Simulation summary

| Compound | Symmetry | Method | V/N [A^3/atom] | experiment |
|---|---|---|---|---|
| 4H-germanium | - | DFT (PBE) | 24 | Ge (Fd-3m): volume = 22.63 Å³/atom (298 K, diffraction) |
| MgZnGeO4 | Imma | DFT (PBEsol) | 10 | - |
| SnGeSi8C10 | Pm | DFT (PBEsol) | 11 | - |
| In2Ga3AlP6 | Cm | DFT (PBEsol) | 22 | - |
| CsRbSnI2Br4 | I-4m2 | DFT (PBEsol) | 37 | - |
| ZnTe | P63mc | SevenNet-l3i5+D3(BJ) (machine-learned potential) | 28 | ZnTe (F-43m): volume = 28.08 Å³/atom (diffraction) |
| Cs4BrCl3 | Im-3m | PET-OMat-S (machine-learned potential) | 39 | - |
| B2 AlPd | Pm-3m | DFT (PBEsol) | 14 | - |
| Y2ScInN4 | C2/m | SevenNet-l3i5 (machine-learned potential) | 14 | - |
| ordered Si0.5Ge2.5N4 | R-3m | SevenNet-0 (machine-learned potential) | 10 | - |
| ordered Si2.5Ge0.5N4 | R-3m | SevenNet-0 (machine-learned potential) | 9 | - |
| Hg3Zn3Te4Se2 | Cm | DFT (PBEsol) | 29 | - |
| ZrOS | P213 | MACE-MPA-0 (machine-learned potential) | 16 | volume = 15.40 Å³/atom (diffraction) |
| Ge3CSi12 | R3 | PET-MAD-S 1.6 (machine-learned potential) | 17 | - |
| ordered PtSi0.75Ge0.25 | Pm | DFT (PBE) | 16 | - |
| Mg4Ir10CoNiB4 | P4/m | DFT (PBEsol) | 13 | - |
| ordered Sn0.25Ge0.75 | P-4m2 | GFN1-xTB (tight binding) | 26 | - |
| anatase-type stannic oxide | I4_1/amd | DFT-LDA | 13 | SnO2 (P42/mnm): volume = 11.92 Å³/atom (diffraction) |
| Ni3Zn2Sn2 | C2/m | PET-OMat-S (machine-learned potential) | 17 | - |
| Li2CuAgS2 | P-4m2 | DFT (PBEsol) | 16 | - |
| WMoSi4 | C2/m | DFT (PBEsol) | 13 | - |
| thortveitite (scandium disilicate) | C2/m | SevenNet-l3i5 (machine-learned potential) | 12 | volume = 11.47 Å³/atom (diffraction) |
| In2AlPAs2 | Cm | DFT (PBE) | 26 | - |
| BaCaNb2O6 | P4mm | SevenNet-l3i5 (machine-learned potential) | 14 | - |